At the DFT (r2SCAN) level, the (11$\bar{1}$) facet of MgHf$_{4}$N$_{2}$S$_{4}$ (space group P2/m, monoclinic) shows an electron work function of 3.92 eV. At the r2SCAN+rVV10 level, Hf9Co6Sb10 (space group P-4) shows a magnetization M of 0.00 Bohr magnetons per atom. At the DFT (r2SCAN) level, NdMoN$_{3}$ (space group R$\bar{3}$c, rhombohedral) shows a ΔH$_{f}$ of -0.95 eV atom⁻¹. At the r2SCAN+rVV10 level, monoclinic K2RbSc9Te12 (space group C2/m, no. 12) shows a G-modulus of 27 GPa and a Young's modulus of elasticity of 67 GPa. According to a learned potential, on a structure that the potential relaxed and DFT didn't, La$_{2}$Zn$_{3}$C$_{6}$N$_{12}$ (space group P6/mcc, hexagonal) has a volume after relaxation with a machine-learning interatomic potential instead of DFT of 26.18 A^3/atom, a ΔE$_{f}$ with both energy and relaxation from an ML potential instead of DFT of -0.280 eV atom⁻¹ and a ML-potential decomposition energy (negative if stable, structure relaxed by the potential and not by DFT) of 150 meV/atom. At the hybrid DFT (HSE06) level, CsLaTh$_{2}$O$_{6}$ (space group P6$_{3}$/mmc, hexagonal) shows a magnetization M of 0.00 Bohr magnetons per atom. According to r2SCANh, Cu$_{16}$Zn$_{7}$SnGe$_{8}$S$_{32}$ (space group P$\bar{4}$, tetragonal) has a ΔH$_{f}$ of -0.57 eV atom⁻¹. According to RPBE, the (101) surface of Na4Bi2S (space group I4/mmm) (remark: relaxed again to a volume 9% larger than its try's) has a DFT (RPBE) adsorption energy for O* of -0.03 eV, a CO adsorption energy using the revised PBE functional of Hammer, Hansen and Nørskov of -0.14 eV and a ΔE_O* − ΔE_CO* from RPBE of 0.12 eV. At the r2SCAN+rVV10 level, rhombohedral Cl6Mg2Ru (space group R-3, no. 148) shows a ΔH$_{f}$ of -1.69 eV atom⁻¹. According to r2SCAN+rVV10, Cs2Hf2CP2 (space group I4/mmm) has a B$_{0}$ of 44 GPa. At the DFT (r2SCAN) level, the (10$\bar{1}$0) facet of Ba$_{2}$Sr$_{3}$Rh$_{9}$P$_{7}$ (space group P$\bar{6}$, hexagonal) shows a surface formation energy of 0.73 J m-2. According to r2SCAN+rVV10, ThSe$_{2}$ (space group P$\bar{3}$m1, trigonal) has an atomic volume of 33.3 A^3/atom. In experiments on ThSe2 (Pnma), the volume is 25.41 Å³/atom (diffraction). According to DFT (r2SCAN), BaNiO3 (space group P63/mmc) has a ΔH$_{f}$ of -1.82 eV atom⁻¹. According to DFT (r2SCAN), Pr$_{5}$Pt$_{2}$Bi (space group I4/mcm, tetragonal) has an atomic volume of 29.5 A^3/atom. According to HSE06 without dispersion (on r2SCAN+rVV10's structures), CaBiO$_{2}$Cl (space group I4mm, tetragonal) (scheme: MBD-FI, parts: layers) has a HSE06 exfoliation energy without dispersion correction of 28.8 meV/Å². At the DFT (r2SCAN) level, the (201) surface of Cu2TaPdTe4 (space group P-42m) shows a surface formation energy of 0.46 J m-2.